Computed values

Calculations on rocksalt sodium hydride (under 12 GPa pressure) with GGA-PBEsol yield a VRH Poisson's ratio of 0.273, a longitudinal wave speed cL in a polycrystal of 7.575 km/s, a polycrystalline transverse sound velocity of 4.235 km/s and an elastic-constant Debye temperature TD of 645.0 K.
With GGA-PBEsol, we obtain for cubic Na2Te (sodium telluride) (space group Fm-3m) a VRH Poisson's ratio of 0.263, a longitudinal wave speed cL in a polycrystal of 3.415 km/s, a polycrystalline transverse sound velocity of 1.936 km/s and an elastic-constant Debye temperature TD of 202.3 K.
Calculations on cubic perovskite potassium zinc fluoride with GGA-PBEsol yield a VRH Poisson's ratio of 0.303, a longitudinal wave speed cL in a polycrystal of 5.683 km/s, a polycrystalline transverse sound velocity of 3.022 km/s and an elastic-constant Debye temperature TD of 423.6 K. Experiment gives it a Poisson's ratio of 0.289 (cubic perovskite, 295 K, Hill average of measured single-crystal elastic constants, ultrasonic pulse), a longitudinal speed of sound of 5.733 km/s (cubic perovskite, 295 K, isotropic Hill average of measured single-crystal elastic constants, ultrasonic pulse), a transverse speed of sound of 3.121 km/s (cubic perovskite, 295 K, isotropic Hill average of measured single-crystal elastic constants, ultrasonic pulse) and a Debye temperature of 437.3 K (perovskite, 295 K, from elastic constants, Hill average of measured single-crystal constants, ultrasonic pulse).
Calculations on zincblende aluminum antimonide (under 0.5 GPa pressure) with GGA-PBEsol yield a VRH Poisson's ratio of 0.278, a longitudinal wave speed cL in a polycrystal of 4.719 km/s, a polycrystalline transverse sound velocity of 2.616 km/s and an elastic-constant Debye temperature TD of 282.7 K. Experiment gives AlSb (F-43m) at ambient pressure a Poisson's ratio of 0.268 (isotropic average of measured elastic constants), a longitudinal speed of sound of 4.85 km/s (298 K) and a transverse speed of sound of 2.84 km/s. Experiment gives AlSb (zincblende, F-43m) at ambient pressure a Debye temperature of 292 K (300 K).